DFT results

Cr2Se3 (Pbcn) was studied in r²SCAN+rVV10, where its density equals 5.88 g cm⁻³ and its E_coh equals 3.91 eV atom⁻¹. Experimentally, Cr2Se3 (M (monoclinic, I2/m), C2/m) has a density of 5.8 g/cm³. Experimentally, Cr2Se3 (phase not stated) has a cohesive energy of 3.47 eV per atom (heats of formation). GeIrF₈ (Cc) was studied in r²SCAN+rVV10, where its density equals 5.78 g cm⁻³, its energy above the lowest-energy combination of other phases equals 5 meV/atom and its E_coh equals 3.96 eV atom⁻¹. Within r²SCAN+rVV10, 2H-VS₂ is found to have a formation energy from the elements of -1.1 eV atom⁻¹. Within r²SCAN+rVV10, CoGeMo₂Se₆ (Pm) is found to have a total magnetic moment per atom of 0.0 μ_B/atom. IrCo₆ (R3̄m) was studied in r²SCAN, where its formation energy from the elements equals 0.0 eV atom⁻¹. SnCa₃O₄ (P2₁/m) was studied in r²SCAN, where its density equals 4.20 g cm⁻³, its energy above the lowest-energy combination of other phases equals 139 meV/atom and its E_coh equals 5.28 eV atom⁻¹. Co2Mn2Si3PN8 (P-4) was studied in r²SCAN, where its maximum atomic magnetic moment μ_max equals 3.79 μ_B, its spontaneous magnetization equals 0.00 T and its E(lowest non-FM order) − E(FM) equals -182 meV per magnetic atom. Within G0W0 from HSE06, W₃PtCaO₁₂ (R3̄) (start: HSE06) is found to have a lowest direct HSE06+G0W0 bandgap of 5.11 eV and a smallest vertical gap relative to the band gap Eg, both from HSE06-based G₀W₀ of 0.11 eV. TiNiTe₂ (P3m1) was studied in r²SCAN+rVV10, where its V/N equals 22 Å³/atom. Sn₃Rh₃Fe₂Ti₂Zr (Imm2) was studied in r²SCAN, where its maximum atomic magnetic moment μ_max equals 2.44 μ_B, its spontaneous magnetization equals 0.00 T, its magnitude of the spin polarisation of the Fermi-level density of states equals 0.00 % and its E(lowest non-FM order) − E(FM) equals -140 meV per magnetic atom. Within r²SCAN+U, O3-CrLiO₂ is found to have a K0 of 138 GPa. Experiment gives CrLiO2 (R-3m) a bulk modulus of 161 GPa (powder, 300 K, synchrotron X-ray diffraction in a diamond anvil cell with neon). Within r²SCAN, MnTiH (P4/mmm) is found to have a V/N of 11 Å³/atom. B₂AsP (I4̄2d) (temperature: 300) was studied in HSE06, where its lattice part of the thermal conductivity parallel to c at room temperature (Boltzmann transport theory, HSE06 hybrid DFT) equals 296.32 W/m·K. GaNi₆Co (P4/mmm) was studied in r²SCAN, where its total magnetic moment per atom equals 0.7 μ_B/atom. InTiN2 (P4/nmm) was studied in r²SCAN, where its total magnetic moment per atom equals 0.0 μ_B/atom. Within HSE06, Ag₂SrO₂ (I4₁/amd) is found to have a calculated bandgap energy of 2.7 eV. Within HSEsol, BiInAu₄Cs₄ (I4̄) is found to have a V/N of 39 Å³/atom. Sb₂B₃N₃Te₃ (P321) was studied in HSE06, where its calculated lowest direct bandgap equals 1.16 eV. Within r²SCAN, Ba₃Sb₂P₄ (P2₁) is found to have a calculated lowest direct bandgap of 0.97 eV. B2TeS2 (P1) was studied in r²SCAN+rVV10, where its calculated bandgap energy equals 0.9 eV. Within r²SCAN, AlGaZnO₄ (P4₁22) is found to have a formation energy from the elements of -2.5 eV atom⁻¹. ZnRhTa₂ (P4/nmm) (spin-unpolarized) was studied in r²SCAN, where its density equals 13.93 g cm⁻³, its E_coh equals 6.07 eV atom⁻¹ and its total DOS at the Fermi energy equals 0.433 per eV per atom. Within r²SCAN, Mn₂Sr₂AsP₂H (Cmcm) is found to have a V/N of 21 Å³/atom. Within r²SCAN, NaSbF₆ (Fm3̄m) is found to have a formation energy from the elements of -2.7 eV atom⁻¹. Measurements on it find a formation enthalpy of -2060 kJ/mol, or -2.669 eV/atom (298 K).